Simulation summary

[vdW-DF3-opt2] hexagonal HfAl2 (P6/mmm): V/N = 17 Å³ per atom
[HSE06] orthorhombic Ta4Pt (Fmmm): V/N = 17 Å³ per atom
[PET-MAD-S 1.6 (machine-learned potential)] cubic Ag3SO4F (P-43m), external pressure of 4 GPa: V/N = 13 Å³ per atom
[mBEEF] Mg2IrSi2 (P4/mbm): V/N = 16 Å³ per atom
[LDA] 2H-NbSe2: V/N = 21 Å³ per atom; vs lab value: volume 21.44 Å³/atom (diffraction)
[PET-OMat-S (machine-learned potential)] MgPb2SnS4 (P2/m), +2.4% uniaxial strain along [100]: V/N = 24 Å³ per atom
[LDA] monoclinic Ag2CdGeS3Se (Cm): V/N = 22 Å³ per atom
[SCAN] rhombohedral AlBN2 (R3m), external pressure of 20 GPa: V/N = 8 Å³ per atom
[WC] tetragonal IrCu2Al (I4/mmm): V/N = 13 Å³ per atom
[PBEsol] Zr4N3 (Cmmm): V/N = 14 Å³ per atom
[r²SCAN] monoclinic K6Au2IBr3 (C2): V/N = 38 Å³ per atom
[HSEsol] cubic Fe7Pd (Im-3m): V/N = 12 Å³ per atom
[MACE-MPA-0 (machine-learned potential)] monoclinic ordered YSi0.75Ge0.25 (Cm): V/N = 22 Å³ per atom
[r²SCAN] InGa4AlSb6 (P3m1), -4.5% uniaxial strain along [11-20]: V/N = 29 Å³ per atom
[PBEsol] NaLa2RbTe4 (P2/m): V/N = 37 Å³ per atom
[PBEsol] rhombohedral NiAlO3 (R-3): V/N = 9 Å³ per atom
[HSE12] cubic ScPtAgIn (F-43m): V/N = 18 Å³ per atom
[PBEsol] monoclinic Ba2YK5S6 (C2/m): V/N = 33 Å³ per atom
[r2SCAN+rVV10] cubic Lu2NiZn (Fm-3m): V/N = 19 Å³ per atom
[PBEsol] rhombohedral Hf2VC2 (R-3m): V/N = 13 Å³ per atom
[PBEsol] tetragonal Ba2SbZnN (P4/mmm): V/N = 27 Å³ per atom
[r²SCAN] rhombohedral GaAlB3N5 (R3m): V/N = 8 Å³ per atom
[r²SCAN] hexagonal Zn2Y (P6/mmm): V/N = 20 Å³ per atom
[PET-OMat-S (machine-learned potential)] tetragonal Sc4Zr2In2ON (I4/mmm): V/N = 18 Å³ per atom